Simulation summary

| compound | space group | system | functional | remark | result | experimental value |
|---|---|---|---|---|---|---|
| Sn2Ge4SiC | Fmm2 | - | SevenNet-l3i5 (machine-learned potential) | - | volume 23 Å³/atom | - |
| GaAlBP3 | C2221 | - | DFT-r2SCAN | - | electron effective mass 0.36 m_e | - |
| BaSrCaFeO6 | F-43m | - | optB88-vdW+SOC | - | magnetic moment 0.4 μB/atom | - |
| ScCoIr2B2 | Cccm | - | HSE03 | - | theoretical band gap 0.0 eV | - |
| ZnLaSn | P4/nmm | on the lattice of MgLaSn | HISS+SOC | - | theoretical band gap 0.0 eV | - |
| ordered Mg0.25Cd0.25Hg0.5Se | P3m1 | - | PET-OMAD-S+D3(BJ) (machine-learned potential) | - | elastic constant C44 9.75 GPa; Poisson's ratio (Hill average) 0.403; longitudinal speed of sound in a polycrystal 3.226 km/s; transverse speed of sound in a polycrystal 1.301 km/s; elastic Debye temperature 146.1 K | - |
| WAgPtNi | I-4m2 | - | DFT-PBEsol | - | volume 14 Å³/atom | - |
| TaRu2Cu | Fm-3m | on the lattice of TaRu2Al | DFT (LDA) | - | density of states within about 0.2 eV of the Fermi level 1.248 states/eV per atom; mean Fermi velocity 3.035 10⁵ m/s | - |
| MoCu2Ag | P4/mmm | on the lattice of MoPt2Ag | HISS+SOC | - | density of states within about 0.2 eV of the Fermi level 0.411 states/eV per atom; mean Fermi velocity 4.347 10⁵ m/s | - |
| beta-Ga2O3 | C2/m | - | DFT-PBEsol | - | shear modulus (Hill average) 72.68 GPa; Young's modulus (Hill average) 190.7 GPa; Poisson's ratio (Hill average) 0.312; longitudinal speed of sound in a polycrystal 6.726 km/s; transverse speed of sound in a polycrystal 3.514 km/s | shear modulus = 79.9 GPa (single crystal, resonant ultrasound spectroscopy), Young's modulus = 261 GPa (β, single crystal, thin suspended crystal, nanomechanical resonator), Poisson's ratio = 0.31 (single crystal, resonant ultrasound spectroscopy) |
| HfOS | P4/nmm | - | DFT-PBEsol | - | theoretical band gap 0.9 eV | - |
| low-pressure Mg3BN3 | - | at 8 GPa | DFT-HSE06 | - | lattice constant a 3.449 Å; lattice constant c 15.74 Å; density 2.574 g/cm³; mean distance to the nearest neighbour 1.709 Å; shortest distance from Mg to its first shell of neighbours 1.991 Å; longest distance from Mg to its first shell of neighbours 2.083 Å | Mg3BN3 (P63/mmc) at ambient pressure: a = 3.545, c = 16.035 Å (diffraction); Mg3BN3 (hexagonal, Mg3BN3(I), low-pressure phase, P63/mmc): density = 2.4 g/cm³ (calculated from lattice parameters) |
| ScZnRhO4 | Imma | - | DFT-PBEsol | doubtful | mean electronic relative permittivity 6.179; long-wavelength refractive index (mean over directions) 2.486 | - |
| ordered Cd0.8Mg0.2Se0.2Te0.8 | I-4m2 | - | DFT-PBEsol | - | bulk modulus 42 GPa | - |
| LaAg3Al2 | P6/mmm | - | r2SCAN+SOC | - | formation energy -0.3 eV/atom | - |
| GeC | R-3m | -0.5% biaxial strain in the (0001) plane | HSE12s | - | theoretical smallest direct gap 2.824 eV | - |
| ordered Zr2.5Ti0.5Sn | I4/mmm | +4.5% shear strain between [001] and [110] | DFT-HSE06 | - | density of states within about 0.2 eV of the Fermi level 0.814 states/eV per atom; energy relative to the unstrained cell 11.40 meV/atom; shear stress 3.784 GPa | - |
| NbNi6Sn | P4/mmm | - | PET-OMat-S (machine-learned potential) | - | elastic constant C44 96.20 GPa; Poisson's ratio (Hill average) 0.311; longitudinal speed of sound in a polycrystal 5.578 km/s; transverse speed of sound in a polycrystal 2.923 km/s; elastic Debye temperature 417.4 K | - |
| Sn7Se5Te2 | R-3m | +6.75% shear strain between [11-20] and [0001] | DFT-PBEsol | without LO-TO splitting | highest zone-center phonon 163 cm-1 | - |
| CsOsF6 | R-3m | +3.6% shear strain between [1-100] and [11-20] | DFT-HSE06 | - | magnetic moment 0.4 μB/atom | - |
| ordered Cd0.75Zn0.25Se0.5Te0.5 | Amm2 | - | MN15-L | - | hole mass (harmonic mean over directions) 0.226 m_e | - |
| LaAgSe2 | P2/m | - | DFT-r2SCAN | - | mean distance from the La site to its 6 nearest neighbours 3.019 Å | - |
| Cd2OS | Cm | - | DFT (LDA) | doubtful: it includes the strain energy of another functional's geometry | formation energy -0.9 eV/atom | - |
| ordered Mg0.5Hg0.25Zn0.25Te0.25S0.75 | Cm | - | DFT-r2SCAN | - | mean distance from S to its 4 nearest neighbours 2.476 Å; mean distance from Te to its 4 nearest neighbours 2.716 Å | - |
| CsCdSbCl6 | P312 | - | DFT-PBEsol | - | theoretical smallest direct gap 3.485 eV | - |
| MnW3B8 | Fmmm | - | optB88-vdW | not the ground state | magnetic moment 0.3 μB/atom | - |
| B5N4Sb | I-4 | - | GLLB-SC | - | electron effective mass 0.36 m_e | - |
| defect stannite ZnIn2Se4 | I-42m | - | r2SCAN+D3(BJ)-ATM | - | volume 27 Å³/atom | ZnIn2Se4 (I-4): volume = 26.60 Å³/atom (diffraction) |
| Ag3TaSSe3 | R3m | - | PET-OMat-S (machine-learned potential) | - | volume 30 Å³/atom | - |
| Rb5CuO2Te | P4/mmm | - | HISS | - | theoretical band gap 2.7 eV | - |
| TaPd2 | Cmcm | - | DFT-PBEsol | - | density 14.06 g/cm³; mean distance to the nearest neighbour 2.693 Å; lattice constant a 8.359 Å; lattice constant b 4.730 Å; lattice constant c 4.706 Å; mean distance from the Pd site to its 12 nearest neighbours 2.826 Å | - |
| ordered Mg0.5Cd0.5S | P4/mmm | on the lattice of MgCdSe2 | rev-vdW-DF2 | - | lowest optical phonon at the zone centre (negative if imaginary) 38.31 cm⁻¹ | - |